## InAlSb2 (Cm, #8), -1% equibiaxial strain in (100)
PET-OMat-S (machine-learned potential) results
cell volume per atom: 25.8 Å³/atom

## KNaO (F-43m, #216), under an applied pressure of 10 GPa
DFT (PBE) results
cell volume per atom: 15.6 Å³/atom

## HfZr3N4 (P-3m1, #164)
MACE-MPA-0 (machine-learned potential) results
cell volume per atom: 12.1 Å³/atom

## CuPt-ordered GaAlAs2, +1% equibiaxial strain in (0001)
DFT (PBE) results
cell volume per atom: 24.0 Å³/atom

## WMoN2 (P-3m1, #164), +1% equibiaxial strain in (0001)
DFT (PBEsol) results
cell volume per atom: 10.0 Å³/atom

## InGaO3 (Cm, #8)
PBE+D3 results
cell volume per atom: 12.5 Å³/atom
experiment: InGaO3 (P63/mmc): volume 11.42 Å³/atom (diffraction)

## WMo3S8 (Pmm2, #25), +1.2% equibiaxial strain in (010)
PET-OMat-S+D3(BJ) (machine-learned potential) results
cell volume per atom: 17.9 Å³/atom

## Ta3NbC4 (R-3m, #166), +1.5% equibiaxial strain in (0001)
DFT-LDA results
cell volume per atom: 11.0 Å³/atom

## LaIrSi3 (I4mm, #107), -2.25% equibiaxial strain in (110)
r2SCAN meta-GGA results
cell volume per atom: 17.7 Å³/atom
experiment: unstrained LaIrSi3 (I4mm): volume 18.04 Å³/atom (diffraction)

## Sr2GdAs2P4 (P21/c, #14)
PBE+U results
cell volume per atom: 24.4 Å³/atom

## chalcopyrite CuAlSe2 (I-42d), +1.5% biaxial strain in the (001) plane
PET-OMAD-S (machine-learned potential) results
cell volume per atom: 21.5 Å³/atom
experiment: unstrained CuAlSe2 (I-42d): volume 21.54 Å³/atom (diffraction)

## defect chalcopyrite zinc indium selenide, -1% equibiaxial strain in (001)
DFT (PBE) results
cell volume per atom: 28.1 Å³/atom
experiment: unstrained ZnIn2Se4 (I-4): volume 26.60 Å³/atom (diffraction)

## titanium (P6/mmm, #191)
DFT (PBEsol) results
cell volume per atom: 16.5 Å³/atom
experiment: Ti (P63/mmc): volume 17.64 Å³/atom (diffraction)

## SiGe (P63/mmc, #194)
PET-OMat-S (machine-learned potential) results
cell volume per atom: 18.4 Å³/atom

## ScPbPBr2 (P-6m2, #187)
DFT-LDA results
cell volume per atom: 33.6 Å³/atom

## NaCr2Pd3 (Imma)
DFT (PBE) results
cell volume per atom: 18.2 Å³/atom

## GeSi2O6 (C2), +0.5% biaxial strain in the (010) plane
rigid-ion Morse (force field) results
cell volume per atom: 13.9 Å³/atom

## CdZnSn2O6 (R3, #146)
SevenNet-l3i5 (machine-learned potential) results
cell volume per atom: 12.7 Å³/atom

## Hf2V3N5 (R-3m, #166), +1.6% equibiaxial strain in (0001)
SevenNet-l3i5 (machine-learned potential) results
cell volume per atom: 10.0 Å³/atom

## In3Ga3N4As2 (P3m1, #156), +0.5% equibiaxial strain in (10-10)
DFT (PBE) results
cell volume per atom: 17.8 Å³/atom

## In2Ga2Se3Te (Cm, #8), +2% equibiaxial strain in (100)
DFT-LDA results
cell volume per atom: 27.6 Å³/atom

## Y2GaAl3N6 (P3m1, #156)
PET-OMAD-S+D3(BJ) (machine-learned potential) results
cell volume per atom: 10.2 Å³/atom

## Ni3Ag3Sb2 (P4mm, #99)
DFT (PBEsol) results
cell volume per atom: 15.6 Å³/atom

## Mg2PCl (P3m1, #156)
PET-MAD-S 1.6 (machine-learned potential) results
cell volume per atom: 21.5 Å³/atom